PdCoAs (space group P6̄2m) by linear response in r2SCAN => electron-phonon coupling constant λ (r2SCAN) 0.16
Bi (space group P-3m1) by linear response in r2SCAN => electron-phonon coupling constant λ (r2SCAN) 0.16 [measured: Bi (amorphous): electron–phonon coupling constant 2.46 (tunnelling)]
RuB₂ (space group Pmmn) by linear response in r2SCAN => electron-phonon coupling constant λ (r2SCAN) 0.39 [measured: electron–phonon coupling constant 0.37 (polycrystal, by McMillan's formula, McMillan formula)]
Ru₇Mo (space group P6̄m2) by linear response in r2SCAN => electron-phonon coupling constant λ (r2SCAN) 0.54